Calculated properties

- CaZnGeSe3 (space group P-6, No. 174): PBE volume 25.3 Å³/atom
- intermetallic YGa2 (space group P6/mmm, No. 191), uniaxially strained by -1.5% along [0001]: LAK volume 21.3 Å³/atom [measured: unstrained YGa2 (P6/mmm): volume = 21.10 Å³/atom (diffraction)]
- ordered In0.25Ga0.625Al0.125P (space group P3m1, No. 156), uniaxially strained by +2% along [1-100]: PBEsol volume 21.6 Å³/atom
- ordered Ba0.5Sr0.5RuO3 (space group P4/mmm, No. 123): SevenNet-l3i5 (machine-learned potential) volume 13.0 Å³/atom
- SrSc2TiO6 (space group R32): MACE-MPA-0 (machine-learned potential) volume 13.0 Å³/atom
- ordered CuIn0.5Ga0.5O2 (space group C2/m, No. 12), under an applied pressure of 2.5 GPa: MACE-MPA-0 (machine-learned potential) volume 12.7 Å³/atom
- In3AlAs4 (space group Pmmm): LDA volume 21.6 Å³/atom
- calcium lead hydride (CaPbH4) (space group P-6m2, No. 187): LDA volume 10.9 Å³/atom
- FeCuSi2 (space group Pmn21), at 6 GPa: PBEsol volume 11.6 Å³/atom
- hexagonal WO3 (space group P6/mmm, No. 191): SevenNet-0 (machine-learned potential) volume 15.7 Å³/atom [measured: volume = 14.99 Å³/atom (diffraction)]
- Nb6Fe7 mu phase, +2% isotropic strain within the (0001) plane: SevenNet-l3i5 (machine-learned potential) volume 14.5 Å³/atom
- intermetallic RhCu (space group P-6m2, No. 187): r2SCAN+rVV10 volume 12.8 Å³/atom
- W2MoSi6 (space group C222), at 4 GPa: PBEsol volume 13.1 Å³/atom
- alpha-PbO2-type SnO2: PBE volume 12.3 Å³/atom [measured: SnO2 (P42/mnm): volume = 11.92 Å³/atom (diffraction)]
- L12 Pt3Ga (space group Pm-3m, No. 221): r2SCAN volume 14.9 Å³/atom [measured: Pt3Ga (P4/mbm): volume = 14.76 Å³/atom (diffraction)]
- lanthanum scandium oxide (LaScO3) (space group P3m1, No. 156), under an applied pressure of 3 GPa: PET-OMAD-S (machine-learned potential) (remark: doubtful: it relaxed to a cell whose proportions differ from the given one's by over 8%) volume 13.3 Å³/atom [measured: LaScO3 (Pnma) at ambient pressure: volume = 13.31 Å³/atom (diffraction)]
- intermetallic LiRuCd2 (space group Fm-3m, No. 225): PBE volume 17.1 Å³/atom
- hafnium tin sulfide (HfSnS4) (space group Cmmm, No. 65), +2% isotropic strain within the (001) plane: PBE volume 24.0 Å³/atom
- NaBiF4 (space group R-3m): PET-MAD-S 1.6+D3(BJ) (machine-learned potential) volume 14.7 Å³/atom
- WReSe4 (space group P21/m): optB88-vdW volume 21.7 Å³/atom
- ordered Cd0.5Zn0.5SiO3 (space group R3, No. 146): PBEsol volume 9.8 Å³/atom
- yttrium aluminum nitride (YAl2N3) (space group P-3m1, No. 164): PBE volume 10.5 Å³/atom
- CuGe3Te4 (space group Cmmm, No. 65): CHGNet 0.3.0 (machine-learned potential) volume 25.4 Å³/atom
- Li4GaBSb2 (space group R-3m, No. 166), under an applied pressure of 3 GPa: PET-MAD-S 1.6 (machine-learned potential) volume 16.1 Å³/atom